crystal & symmetry & expt. & method & modulus of rigidity [GPa] & modulus of elasticity [GPa] \\
\hline
SiO$_{2}$ (silica) & No. 224 & SiO2 (amorphous): Young's modulus = 72.4 GPa (fiber); SiO2 (amorphous, silica glass): shear modulus = 31.2 GPa & DFT-r2SCAN & 147 & 380 \\
PtSrS$_{3}$ & No. 62 & - & DFT-r2SCAN & 36 & 93 \\
W$_{7}$TaSi$_{16}$ & No. 139 & - & DFT-r2SCAN & 190.6 & 448 \\
CoSbO$_{4}$ & No. 13 & - & r2SCAN+U & 124 & 316 \\
FeCrMoO6 & P21/c & - & r2SCAN+U & 64 & 170 \\
Cu$_{4}$O$_{6}$SeF$_{2}$ & No. 5 & - & r2SCAN+U & 27 & 69 \\
Sc$_{2}$FeMnO$_{6}$ & No. 157 & - & r2SCAN+U & 80 & 210 \\
Mn$_{2}$Li$_{6}$ON$_{2}$S & No. 7 & - & DFT-r2SCAN & 49 & 118 \\
PbFeO$_{4}$B & No. 62 & - & r2SCAN+U+rVV10 & 38 & 98 \\
Ga$_{2}$O$_{3}$ (gallium(III) oxide) & No. 229 & Ga2O3 (C2/m): shear modulus = 79.9 GPa (single crystal, resonant ultrasound spectroscopy); Ga2O3 (β, C2/m): Young's modulus = 228 GPa (Voigt average from measured single-crystal stiffnesses) & DFT-r2SCAN & 93 & 233 \\
SnNi$_{9}$Hf$_{2}$ & No. 123 & - & DFT-PBEsol & 98 & 253 \\
WFeO$_{3}$F$_{3}$ & No. 146 & - & r2SCAN+U+rVV10 & 50 & 104 \\
NiMo & No. 129 & - & DFT-r2SCAN & 60 & 166 \\
NiBaN & No. 62 & - & DFT-r2SCAN & 27 & 70 \\
Ni$_{2}$V$_{3}$Si & No. 227 & - & DFT-r2SCAN & 110.3 & 279 \\
LaCs$_{2}$F$_{5}$ & No. 62 & - & DFT-r2SCAN & 14 & 38 \\